DFT results

crystal  space group  case  functional  remark  result  lab value
C15 HfW<sub>2</sub>  Fd-3m, cubic  -  rVV10+SOC  -  V/N 19 Å3/atom  volume = 18.23 Å³/atom (diffraction)
Hf4Pd4BiSb3  Fmm2  -  HSE06+D3(BJ)  -  DOS near E<sub>F</sub> (about ±0.4 eV) 0.524 states/eV per atom  -
TiW2TaC4  C2/m  -  MACE-MPA-0 (machine-learned potential)  without LO-TO splitting  highest-frequency Γ mode without LO–TO splitting 656 cm⁻¹  -
Pd<sub>2</sub>B  I4/mcm, tetragonal  -  PBEsol+SOC  -  calculated energy band gap 0.0 eV  -
C<sub>6</sub>H<sub>6</sub>Se<sub>6</sub>  P2<sub>1</sub>/c, monoclinic  lattice fixed to that of C<sub>6</sub>H<sub>6</sub>S<sub>6</sub>  PBEsol+D3(BJ)  -  calculated direct gap E<sub>g</sub>,dir 1.580 eV  -
In<sub>5</sub>PSb<sub>4</sub>  R3m, rhombohedral  -  r2SCAN meta-GGA  -  V/N 33 Å3/atom  -
Mg8Pt4Pd2ZnCu  P2/m  -  DFT (PBEsol)  -  formation energy from the elements -0.6 eV per atom  -
YRuPt  Imma  -  PBEsol+DMFT  -  calculated energy band gap 0.0 eV  -
TaPdTe<sub>4</sub>  Cm, monoclinic  ε<sub>biax</sub> = +1% in the (100) plane  r2SCAN meta-GGA  -  calculated energy band gap 0.0 eV  -
MgV<sub>2</sub>B<sub>6</sub>  P6/mmm, hexagonal  -  DFT (PBEsol)  -  elastic stiffness c33 427.8 GPa; elastic stiffness c44 216.4 GPa; ν<sub>VRH</sub> 0.138; polycrystalline longitudinal sound velocity 11.30 km s⁻¹; isotropic aggregate V<sub>S</sub> 7.321 km s⁻¹; Θ<sub>D</sub> (elastic) 1192 K  -
Cd<sub>3</sub>Hg<sub>2</sub>Se<sub>5</sub>  Imm2, orthorhombic  -  r2SCAN0  -  calculated energy band gap 1.5 eV  -
In<sub>4</sub>GeS<sub>3</sub>  I4/mmm, tetragonal  -  DFT (PBEsol)  -  DOS near E<sub>F</sub> (about ±0.2 eV) 0.261 states/eV per atom  -
Sr2ScNbO6  P4/mcc  -  DFT (PBEsol)  -  formation energy from the elements -3.2 eV per atom  -
LaCsSeTe  R3m, rhombohedral  -  AM05  -  average electron effective mass 0.55 m0  -
C6H6N2O2Te  P-1  -2% biaxial strain in the (001) plane  HSE06+D3(BJ)  -  average electron effective mass 2.41 m0  -
cadmium(II) selenide (CdSe)  P6<sub>3</sub>/mmc, hexagonal  -  optB88-vdW  -  calculated energy band gap 0.0 eV  CdSe (phase not stated): band gap = 1.74 eV (direct, approximate)